Computed values

PET-OMat-S (machine-learned potential) run on Sn2Si3C5 in R3m, No. 160, neutral antisite C on the Si sublattice (site 2 of 3), 30-atom supercell, referenced to the pure elements finished: defect formation energy = 4.58 eV
r²SCAN+rVV10 run on ZrNCl in R-3m, sheet, 1 layer finished: cleavage energy = 0.24 J/m²
PW91 run on BeGeAs2 in R3m, No. 160, (11-20) facet, t_film = 5.7 Å (remark: doubtful: it includes the strain energy of another functional's geometry) finished: surface energy = 0.72 J/m²
r2SCAN run on chalcopyrite AgInTe2 finished: volume = 34.1 Å³ per atom [observed: volume 33.02 Å³/atom (diffraction)]
PBE run on TiTaCN in R3m, No. 160, (11-20) facet, t_film = 6.1 Å (remark: doubtful: it includes the strain energy of another functional's geometry) finished: surface energy = 3.05 J/m²
Stillinger-Weber (force field) run on HgZn7Se8 in Pm, No. 6 finished: bulk modulus = 65 GPa
PBEsol run on MnCo in P4/mmm, No. 123 (remark: doubtful: the cell and its end members may not have kept one structure) finished: energy of mixing from Mn and Co in the Fm-3m structure = -24.36 meV/atom
PBE run on Mg2HgZnO4 in Amm2, No. 38, (010) facet, t_film = 15.9 Å finished: calculated band gap = 0.53 eV
PBE run on Cd2SSe in R-3m, No. 166, (11-20) facet, t_film = 7.9 Å finished: ionization potential = 5.18 eV
rSCAN run on ZrNiGe2 in Pmn21, No. 31, (100) facet, t_film = 7.9 Å finished: density of states within about 0.2 eV of the Fermi level = 0.494 states/eV per atom
r2SCAN run on half-Heusler ZrPdSn, Al substitutional on Sn, sublattice concentration 1/8 finished: substitution energy = 0.87 eV
LDA run on B4N3P in P3m1, No. 156, (11-20) facet, t_film = 6.7 Å (remark: doubtful: it includes the strain energy of another functional's geometry) finished: surface energy = 0.78 J/m²
LDA run on ZrLiSiAs in P4/nmm, No. 129, (100) facet, t_film = 5.4 Å finished: work function = 4.32 eV
r2SCAN run on NbSi2 in P3112, Ta substituting for Nb, 1 in 9 finished: substitution energy = 0.25 eV
PBEsol run on rocksalt KH, (001) facet, t_film = 5.6 Å (remark: doubtful) finished: shortest distance between two atoms = 2.762 Å
r2SCAN run on RuCoNiAl in F-43m, (110) surface, 6.1 Å film finished: net moment = 0.82 μB per atom
r2SCAN run on Ru3Sb in Pm-3m, No. 221, (111) facet, t_film = 9.0 Å finished: density of states within about 0.2 eV of the Fermi level = 1.532 states/eV per atom
PET-MAD-S 1.6 (machine-learned potential) run on AlIn4As3Sb2 in Cm, No. 8 finished: energy of formation = -0.33 eV per atom
PW91 run on ZnS, film, in (10-10) orientation,, ~10 Å thick, outermost S replaced by Te finished: ionization potential = 4.24 eV
PBEsol run on Hf4CN3 in Pm-3m, No. 221, neutral vacancy on the Hf sublattice (next to 6 N), 32-atom supercell, referenced to the pure elements (remark: doubtful: it includes the strain energy of another functional's geometry) finished: defect formation energy = 3.14 eV
r²SCAN+D3(BJ) run on InSbSeTe2 in R3m, No. 160, 2D form, 1-layer-thick film finished: calculated band gap = 0.40 eV
PBE+D3(BJ) run on In3Te4 in R-3m, No. 166, neutral vacancy on the Te sublattice (6-fold site), 28 atoms/cell finished: density of states within about 0.4 eV of the Fermi level = 0.303 states/eV per atom
PBEsol run on Si3C in P-4m2, No. 115, neutral vacancy on the C sublattice, biaxially strained by +1.2% in the (001) plane, cell of 32 atoms finished: density of states within about 0.4 eV of the Fermi level = 0.193 states/eV per atom
r2SCAN run on Ge3Si3N8 in C2, No. 5 (remark: doubtful: it includes the strain energy of another functional's geometry) finished: energy of formation = -0.64 eV per atom
rVV10 run on MoWTe4 in C2/m, No. 12, 2D form, 4 monolayers finished: electron affinity = 4.00 eV
PBEsol run on 3C-SiC in F-43m, No. 216 finished: highest zone-centre vibration of the computed cell = 837.8 cm⁻¹, energy of mixing from C and Si in the Fd-3m structure = -273.4 meV/atom
PET-MAD-S 1.6 (machine-learned potential) run on NaLaTi2O6 in I-42m, No. 121 finished: volume = 11.5 Å³ per atom
PBE run on MgCd5S3Te3 in Pm, No. 6 finished: lattice constant a = 7.631 Å, lattice constant b = 4.422 Å, lattice constant c = 10.77 Å, β of the conventional cell = 90.75 °
PBEsol run on Ba2LaNbO6 in C2/m, No. 12, (010) facet, t_film = 9.1 Å finished: surface energy = 1.14 J/m²
PBE+D3(BJ) run on Ga5PAs4 in Cm, No. 8, neutral antisite As on the Ga sublattice (site 4 of 5), 30 atoms/cell finished: net spin moment of the cell = 0.000 μB, largest spin moment on one atom = 0.000 μB
SevenNet-0 (machine-learned potential) run on Al2NAs in P-4m2, No. 115 finished: volume = 15.8 Å³ per atom
SevenNet-l3i5+D3(BJ) (machine-learned potential) run on paraelectric SbSI in Pnma, No. 62, Si substitutional on Sb, sublattice concentration 1/8 finished: substitution energy = 0.09 eV